With r2SCAN+rVV10, we obtain for β-BiI (remark: without spin-orbit coupling) a calculated band-gap energy of 0.99 eV. As measured, BiI (C2/m) has a band gap of 0.14 eV (ARPES on cleaved). With r2SCAN, we obtain for V3Si2O8 (P21/c) a calculated band-gap energy of 0.00 eV. With HSE06, we obtain for As1 Cl2 Li5 Se4 (Amm2) a calculated band-gap energy of 1.93 eV. Calculations on SrMgO2 (Pnma) with HSE06 yield a calculated band-gap energy of 5.25 eV. With evGW0, we obtain for CdAsP (C2) a calculated band-gap energy of 1.29 eV. With HSE06, we obtain for La6 O12 U1 (R-3) a calculated band-gap energy of 3.96 eV. With GW (G0W0@r2SCAN), we obtain for Bi2 O10 S3 (C2/c) a calculated band-gap energy of 5.96 eV. Calculations on Rh2 Sc1 Si2 (I4/mmm) with r2SCAN yield a calculated band-gap energy of 0.00 eV. Calculations on ordered Mg₀.₅Cd₀.₅Se (P-4m2) with r2SCAN+rVV10 yield a calculated band-gap energy of 2.02 eV. With HSE06, we obtain for Bi1 Sb3 Se6 (P2₁/m) a calculated band-gap energy of 0.83 eV. Calculations on K2 Mn1 O8 Pb3 (R3m) with HSE06 yield a calculated band-gap energy of 1.31 eV. With HSE06, we obtain for trigonal Mg₃As₂ a calculated band-gap energy of 1.54 eV. Experimentally, Mg3As2 (cubic, Ia-3) has a band gap of 2.6 eV.